Computed values

Task: estimate the RPBE result for silicon-site niobium in monoclinic CaSnSiO₅ [C2/c] (substitution level 1/4) (remark: doubtful: it includes the strain energy of another functional's geometry).
Answer: substitution energy E_sub 2.40 eV

Q: What does DFT (PBEsol) give for Sc3Cu2AuSi3 [Amm2]?
A: The formation energy is -0.77 eV per atom.

Q: What does PBE+D3 give for hexagonal CaHgSb [P6̄2m]?
A: The DOS within ~0.2 eV of EF is 0.353 states/eV per atom.

Measurements on GaS (3-layer polytype, R-3m) find a band gap of 2.55 eV (film, room-temperature photoluminescence).
Task: estimate the LDA (VWN) result for a sheet of rhombohedral GaS [R3̄m] (number of layers: 2).
Answer: calculated band gap 1.77 eV

Q: What does DFT (PBEsol) give for a neutral Zn vacancy in smithsonite (ZnCO3) [R-3c] (40-atom cell)?
A: The average outward relaxation of the first-neighbor shell around the defect is 0.135 Å and the greatest distance moved by any host atom is 0.178 Å.

Q: What does DFT (PBEsol) give for titanium-site iron (site 1 of 2) in monoclinic Ba₂SrTi₃O₉ [Pm] (substitution level 1/6)?
A: The net magnetic moment of the simulation cell (spin only) is 4 Bohr magnetons and the largest local magnetic moment (spin contribution) is 3.196 Bohr magnetons.

Task: estimate the revPBE result for In4Sb3As [P-43m].
Answer: excess enthalpy over a mechanical mixture of F4̄3m InSb and F4̄3m InAs 15.06 meV atom⁻¹

Q: What does PBE0 give for aluminum-site zinc (site 2 of 4) in trigonal ordered AlSe₀.₇₅S₀.₂₅ [P3m1] (substitution level 1/16) (remark: doubtful)?
A: The net magnetic moment of the simulation cell (spin only) is 0.500 Bohr magnetons and the largest local magnetic moment (spin contribution) is 0.049 Bohr magnetons.

Task: estimate the DFT (PBEsol) result for tetragonal ThTc₂Si₂ [I4/mmm] (biaxially strained by +1.6% in the ordered crystal's own (001) plane).
Answer: DOS within ~0.4 eV of EF 0.860 states/eV per atom

Q: What does DFT (PBEsol) give for monoclinic KNaGeAs₂ [C2]?
A: The calculated band gap is 0.60 eV.

Task: estimate the mBJ result for tetragonal Pb₄Zr₂TiSnO₁₂ [I4mm].
Answer: calculated band gap 3.30 eV

Task: estimate the r2SCAN meta-GGA result for rock-salt YBi(001) surface [Fm3̄m] (t_film = 15.6 Å) (remark: doubtful: it includes the strain energy of another functional's geometry).
Answer: surface energy per unit area 0.52 J m-2

Q: What does DFT-LDA give for a neutral oxygen vacancy (3-fold site) in rhombohedral KCuNb₂O₆ [R32] (supercell size: 40 atoms)?
A: The net magnetic moment of the simulation cell (spin only) is 0.000 Bohr magnetons and the largest local magnetic moment (spin contribution) is 0.000 Bohr magnetons.

Q: What does MACE-MPA-0 (machine-learned potential) give for TiVO4 [P-421m]?
A: The B0 is 195 GPa.

Q: What does PET-OMat-S (machine-learned potential) give for monoclinic Pt₂Ni₃Cu [P2/m]?
A: The formation energy is -0.07 eV per atom.

Q: What does r2SCAN meta-GGA give for monoclinic ordered Mg₀.₅Cd₀.₅SnSi₂O₆ [C2]?
A: The formation energy is -2.50 eV per atom.

Q: What does DFT (PBEsol) give for a (111) film of La₃Mg (around 9 Å in thickness)?
A: The DOS within ~0.2 eV of EF is 1.330 states/eV per atom.

Task: estimate the HSE06@PBE result for rhombohedral SrHfCO(112̄0) surface [R3m] (t_film = 3.4 Å).
Answer: ionization potential 3.29 eV

Task: estimate the DFT (PBEsol) result for orthorhombic TiVSi₂ [Immm].
Answer: DOS within ~0.2 eV of EF 0.636 states/eV per atom and average band velocity magnitude at EF 4.111 10⁵ m/s

Q: What does DFT (PBE) give for beta-Si₃N₄(0001) surface (t_film = 7.3 Å)?
A: The ionization potential is 5.76 eV.

Q: What does MACE-MPA-0 (machine-learned potential) give for monoclinic LaY₅Nb₂O₁₄ [C2/m]?
A: The elastic Debye temperature θD is 494.7 K.

Task: estimate the r2SCAN meta-GGA result for tetragonal Cs₂SnBr₂I₄ [I4/mmm].
Answer: V/N 43.3 Å3/atom

Q: What does DFT-LDA give for rhombohedral ordered Ga₀.₆Al₀.₄Sb(112̄0) surface [R3m] (t_film = 8.8 Å) (remark: doubtful: it includes the strain energy of another functional's geometry)?
A: The surface energy per unit area is 0.66 J m-2.

Task: estimate the RPBE result for hexagonal MoP(112̄0) surface [P6̄m2] (t_film = 9.7 Å) (remark: doubtful: it includes the strain energy of another functional's geometry).
Answer: surface energy per unit area 2.19 J m-2